Simulation summary

Formula & Space group & System & Method & Remark & Result & measured \\
\hline
Cs2K3NaH4F2 & C2 & - & hybrid DFT (HSE06) & doubtful: it includes the strain energy of another functional's geometry & ΔHf -1.0 eV per atom & - \\
Ti2N2S & No. 164 & - & PET-OMAD-S (machine-learned potential) & - & isotropic shear modulus μ (Hill approximation) 89.00 GPa; E_VRH 228.7 GPa; elastic constant C11 301.3 GPa; elastic constant C12 146.5 GPa; elastic constant C13 105.7 GPa; elastic constant C33 282.6 GPa & - \\
BaSiF6 & No. 166 & [0001] axis strained uniaxially by +3% & hybrid DFT (HSE06) & - & length of lattice vector a 7.205 Å; c lattice constant 7.226 Å; ρ 4.284 g/cm³; mean NN distance 1.832 Å; shortest Ba nearest-neighbour distance 2.801 Å; distance from Ba to its farthest first-shell neighbor 2.949 Å & unstrained BaSiF6 (R-3m): a = 7.185, c = 7.01 Å (298 K, X-ray powder diffraction); unstrained BaSiF6 (rhombohedral, R-3m): density 4.29 g/cm³ \\
Pt3Cd2Si & No. 166 & - & hybrid DFT (HSE06) & - & bulk elastic modulus 171 GPa & - \\
K & No. 229 & +1% (001) biaxial strain & HISS & - & density of states N(E) averaged over approximately EF ± 0.2 eV 0.671 states/eV per atom; mean carrier speed at the Fermi energy 9.425 10⁵ m/s & - \\
ordered Cs0.5Rb1.5AuBi & No. 6 & - & DFT (r2SCAN) & doubtful & average high-frequency dielectric constant 7.266; static refractive index n(0) averaged over directions 2.696 & - \\
InAlPAs & Pmm2 & -1.5% uniaxial strain along [001] & GW (G0W0@HSE06) & - & calculated min. direct gap 1.919 eV & - \\
Al8NiTi2 & No. 123 & - & DFT (PBEsol) & - & ΔHf -0.4 eV per atom & - \\
Al4NPAs2 & P-42m & +2% biaxial strain in the (001) plane, other dimensions held & GFN1-xTB (tight binding) & - & lowest optical phonon frequency at Γ (imaginary shown as negative) 83.62 1/cm & - \\
IrSrSi & No. 129 & - & MS-B86bl & - & density of states N(E) averaged over approximately EF ± 0.2 eV 0.514 states/eV per atom & - \\
ScAl3N4 & P3m1 & - & DD-r²SCANH & - & calculated E_gap 4.8 eV & - \\
ordered CdSnSe0.5Te1.5 & No. 160 & - & MACE-MPA-0 (machine-learned potential) & - & isotropic shear modulus μ (Hill approximation) 13.27 GPa; E_VRH 35.70 GPa; elastic constant C11 59.11 GPa; elastic constant C12 31.43 GPa; elastic constant C13 27.82 GPa; elastic constant C33 54.61 GPa & - \\
HfTiO4 & C2/m & - & HISS & - & calculated min. direct gap 5.370 eV & - \\
TlO3Cl & No. 160 & - & hybrid DFT (HSE06) & doubtful: it relaxed to a cell whose proportions differ from the given one's by over 8% & calculated min. direct gap 5.728 eV & - \\
Ruddlesden–Popper Ti2Sr3O7 & No. 139 & +0.8% (001) biaxial strain & rigid-ion Morse (force field) & - & strain energy 1.102 meV/atom; avg. in-plane stress (+ = tension) 1.642 GPa & - \\
Fr2AsCl5 & I4mm & +0.75% biaxial strain in the (001) plane & DFT (PBEsol) & - & static relative permittivity 7 & - \\